Experimentally, C10F8 (P21/c) has a volume of 11.76 Å³/atom (100 K, diffraction). Within r2SCAN+D3(BJ), C10F8 (P21/c) is found to have a volume of 12.0 Å³ per atom.